alpha-PbO in P4/nmm, -2% uniaxial strain along [110] by rVV10 => volume 20.7 Å^3/atom; vs experimental value: unstrained PbO (P4/nmm): volume = 19.67 Å³/atom (182 K, diffraction)
monoclinic Cu4Ge2Se3S3 in No. 6 by PBEsol => volume 20.6 Å^3/atom
monoclinic Ge3Sn2SiN8 in No. 6 by PET-MAD-S 1.6 (machine-learned potential) => volume 13.3 Å^3/atom
monoclinic Y6ScInN8 in No. 10 by r²SCAN => volume 14.0 Å^3/atom
triclinic V9O17 in No. 2 by r²SCAN => volume 9.9 Å^3/atom; vs experimental value: volume = 9.96 Å³/atom (diffraction)
rhombohedral Pb2Se3 in No. 167, (0001)-plane biaxial strain: +0.5% by GFN1-xTB (tight binding) => volume 27.6 Å^3/atom
tetragonal LaVO4 in I41/amd, -2% uniaxial strain along [100] by SOGGA => volume 14.7 Å^3/atom; vs experimental value: unstrained LaVO4 (P21/c): volume = 13.90 Å³/atom (293 K, diffraction)
hexagonal CuFeO2 in No. 194, all spins aligned parallel by AM05+U (remark: doubtful: it relaxed to a cell whose proportions differ from the given one's by over 8%) => volume 11.1 Å^3/atom; vs experimental value: CuFeO2 (R-3m): volume = 11.41 Å³/atom (diffraction)
tetragonal SrNbPS2 in No. 123 by LAK => volume 23.5 Å^3/atom
monoclinic Nb2Co7 in No. 12, (100)-plane biaxial strain: +0.8% by PBEsol => volume 11.7 Å^3/atom
Fe3TlGe2 in P6/mmm by PBEsol (remark: not the ground state) => volume 15.0 Å^3/atom
stannite Cu2HgSnS4, (001)-plane biaxial strain: -1% by PET-OMat-S (machine-learned potential) => volume 21.7 Å^3/atom
tetragonal Ru4PtGa5 in No. 123 by PBEsol => volume 13.6 Å^3/atom
cubic ZnNi3S4 in No. 215 by r²SCAN => volume 16.6 Å^3/atom
orthorhombic Mo2C in No. 60, (100)-plane biaxial strain: +1% by PBEsol => volume 12.3 Å^3/atom
rhombohedral Ti3TaC2N2 in No. 166 by PBEsol => volume 9.9 Å^3/atom